Computed values

Compound & Symmetry & Case & Theory & Remark & Result & measured \\
\hline
Ca3SrS & Pm-3m & - & AM05 & doubtful & density of states within about 0.2 eV of the Fermi energy 0.719 states/eV per atom & - \\
AgTiCo6C2 & P4/mmm & - & DFT-PBEsol & - & density of states within about 0.2 eV of the Fermi energy 0.773 states/eV per atom; spin polarisation near the Fermi level -51.73 %; largest atomic spin magnetic moment 0.960 Bohr magnetons; GH 105.6 GPa; modulus of elasticity (Hill average) 277.5 GPa; elastic stiffness coefficient c11 459.9 GPa & - \\
rhombohedral ordered Ta0.75Nb0.25C & R-3m & -1.5% biaxial strain in the (0001) plane & DFT-PBE & - & density of states within about 0.2 eV of the Fermi energy 0.320 states/eV per atom & - \\
Pb2FeTaO6 & Pmm2 & +2% biaxial strain in the (010) plane, other dimensions held & DFT-PBE & not the ground state & density of states within about 0.2 eV of the Fermi energy 0.165 states/eV per atom; spin polarisation near the Fermi level -49.01 %; largest atomic spin magnetic moment 3.714 Bohr magnetons; energy relative to the unstrained structure 6.542 meV per atom; average in-plane stress (tensile positive) 4.272 GPa & unstrained Pb2FeTaO6 (alloy, R3m): ordered moment 3.08 μB (for Fe, 10 K, neutron powder diffraction) \\
TeMoO6 & P4/mmm & - & DFT-PBEsol & doubtful & density of states within about 0.2 eV of the Fermi energy 0.119 states/eV per atom & - \\
tetragonal LaPd2Sb2 & P4/nmm & +0.5% biaxial strain in the (100) plane & optB88-vdW & - & density of states within about 0.2 eV of the Fermi energy 0.391 states/eV per atom; energy relative to the unstrained structure 0.233 meV per atom; average in-plane stress (tensile positive) 0.299 GPa & - \\
Se & Pmma & +1.5% biaxial strain in the (010) plane & DFT-PBEsol & - & density of states within about 0.2 eV of the Fermi energy 0.517 states/eV per atom; average in-plane stress (tensile positive) 1.430 GPa & - \\
rhombohedral AgCu3Nb2 & R-3m & - & MS2 & - & density of states within about 0.2 eV of the Fermi energy 1.639 states/eV per atom & - \\
trigonal MoN5Ta2W2 & P3m1 & +2.4% biaxial strain in the (0001) plane & DFT-PBE & doubtful: the k-mesh, or the interpolation on it, may be too coarse & density of states within about 0.2 eV of the Fermi energy 0.418 states/eV per atom & - \\
tetragonal CoCuNi2 & P4mm & - & DFT-PBE & - & density of states within about 0.2 eV of the Fermi energy 1.100 states/eV per atom; Fermi velocity averaged over the Fermi surface 2.587 10⁵ m/s; spin polarisation near the Fermi level -65.87 %; largest atomic spin magnetic moment 1.704 Bohr magnetons & - \\
WC-type MoN & P-6m2 & - & DFT (LDA) & - & density of states within about 0.2 eV of the Fermi energy 0.521 states/eV per atom; Fermi velocity averaged over the Fermi surface 6.493 10⁵ m/s & - \\
orthorhombic BiK2O6Ta & Amm2 & - & DFT (LDA) & - & density of states within about 0.2 eV of the Fermi energy 0.259 states/eV per atom & - \\
tetragonal B4CoFeMo4 & P4/m & +2% biaxial strain in the (110) plane & DFT-PBE & - & density of states within about 0.2 eV of the Fermi energy 0.590 states/eV per atom; spin polarisation near the Fermi level -15.98 %; largest atomic spin magnetic moment 1.869 Bohr magnetons; energy relative to the unstrained structure 13.91 meV per atom; average in-plane stress (tensile positive) 10.63 GPa & - \\
Ag & Fm-3m & - & LAK & - & density of states within about 0.2 eV of the Fermi energy 0.274 states/eV per atom; Fermi velocity averaged over the Fermi surface 14.45 10⁵ m/s & - \\
cubic Cu2Ta & Fd-3m & - & DFT-r2SCAN & - & density of states within about 0.2 eV of the Fermi energy 1.796 states/eV per atom & - \\
rhombohedral BiFe2O6Ti & R3 & - & DFT-r2SCAN & doubtful: the average over energy may be far from the value at the Fermi level itself, and can even change the other way & density of states within about 0.2 eV of the Fermi energy 0.699 states/eV per atom & - \\
6R-CaSi2 & - & - & vdW-DF & - & density of states within about 0.2 eV of the Fermi energy 0.144 states/eV per atom & - \\
tetragonal IPTa4 & P4mm & - & optB88-vdW & doubtful & density of states within about 0.2 eV of the Fermi energy 0.628 states/eV per atom & - \\
B2 AlNi & - & -0.75% biaxial strain in the (001) plane & DFT-PBE & - & density of states within about 0.2 eV of the Fermi energy 0.415 states/eV per atom; Fermi velocity averaged over the Fermi surface 7.297 10⁵ m/s & - \\
cubic NZr & - & +2.4% biaxial strain in the (001) plane, other dimensions held & PBEsol+SOC & - & density of states within about 0.2 eV of the Fermi energy 0.353 states/eV per atom; Fermi velocity averaged over the Fermi surface 9.581 10⁵ m/s & - \\
tetragonal ordered Sb0.5P0.5AsAl & I-4m2 & at 2 GPa & DFT-r2SCAN & - & density of states within about 0.2 eV of the Fermi energy 0.308 states/eV per atom & - \\
MoRu2Al & Fm-3m & - & DFT-PBE & - & density of states within about 0.2 eV of the Fermi energy 0.972 states/eV per atom; Fermi velocity averaged over the Fermi surface 2.395 10⁵ m/s; GH 82.88 GPa; modulus of elasticity (Hill average) 223.4 GPa; elastic stiffness coefficient c11 318.4 GPa; elastic stiffness coefficient c12 207.5 GPa & - \\
tetragonal GeLaSc & I4/mmm & - & DFT-PBEsol & - & density of states within about 0.2 eV of the Fermi energy 1.272 states/eV per atom & - \\
tetragonal Al2Si & I4/mmm & - & DFT (LDA) & - & density of states within about 0.2 eV of the Fermi energy 0.411 states/eV per atom & - \\
AlCTa2 MAX phase & - & - & WC & - & density of states within about 0.2 eV of the Fermi energy 0.343 states/eV per atom & - \\
Ag2Cd & I4/mmm & +1.5% biaxial strain in the (001) plane & WC & - & density of states within about 0.2 eV of the Fermi energy 0.286 states/eV per atom & - \\
tetragonal NbO4Ti & P-4m2 & at 6 GPa & DFT-PBE & - & density of states within about 0.2 eV of the Fermi energy 0.696 states/eV per atom; spin polarisation near the Fermi level 88.60 %; largest atomic spin magnetic moment 0.364 Bohr magnetons & - \\
Sr2RuTiO6 & P4/mmm & - & TPSS & - & density of states within about 0.2 eV of the Fermi energy 0.336 states/eV per atom; spin polarisation near the Fermi level 21.22 % & - \\
trigonal CCrNNb & P3m1 & +3% biaxial strain in the (11-20) plane & WC & - & density of states within about 0.2 eV of the Fermi energy 0.185 states/eV per atom & - \\
ordered SnWS2Te1.5Se0.5 & - & freestanding sheet & DFT-PBEsol & - & density of states within about 0.2 eV of the Fermi energy 0.356 states/eV per atom & - \\
monoclinic CrTa2TiW2 & C2/m & - & DFT-PBE & - & density of states within about 0.2 eV of the Fermi energy 0.444 states/eV per atom & - \\
cubic LaZn & Pm-3m & on the lattice of YZn & DFT-PBE & - & density of states within about 0.2 eV of the Fermi energy 0.936 states/eV per atom; Fermi velocity averaged over the Fermi surface 4.791 10⁵ m/s; GH 29.73 GPa; modulus of elasticity (Hill average) 79.54 GPa; elastic stiffness coefficient c11 98.52 GPa; elastic stiffness coefficient c12 73.31 GPa & - \\